Computed values

Crystal & Symmetry & Case & Method & Atomic volume [Å³ per atom] & lab value \\
\hline
monoclinic SnPTe$_{3}$ & No. 11 & - & DFT-r2SCAN & 31 & - \\
monoclinic Cs$_{2}$NiRhS$_{4}$ & No. 13 & uniaxially strained by -1% along [010] & HSE12 & 22 & - \\
rhombohedral ordered Mg$_{0.25}$Hg$_{0.75}$S$_{0.5}$Se$_{0.5}$ & No. 160 & - & DFT-r2SCAN & 27 & - \\
tetragonal Ni$_{12}$AlP$_{3}$ & No. 123 & -1.6% (100) biaxial strain & DFT-HSE06 & 10 & - \\
orthorhombic W$_{7}$Si & No. 69 & - & DFT-r2SCAN & 15 & - \\
tetragonal Ba$_{2}$BiH & No. 129 & - & DFT-PBEsol & 32 & - \\
rhombohedral NiTe$_{2}$ & No. 166 & - & rVV10 & 26 & NiTe2 (P-3m1): volume = 22.94 Å³/atom (diffraction) \\
rhombohedral Ni$_{3}$Cu$_{4}$ & No. 160 & - & EAM (force field) & 11 & - \\
ZrTeClI & R3m & - & HSE06+D3(BJ) & 28 & - \\
orthorhombic SrPd$_{5}$Ga$_{2}$ & No. 71 & -2.4% (100) biaxial strain & DFT-HSE06 & 18 & - \\
KRhS2 & R3m & - & DFT-HSE06 & 20 & - \\
HfV2NiSi2 & R-3m & - & DFT-PBEsol & 16 & - \\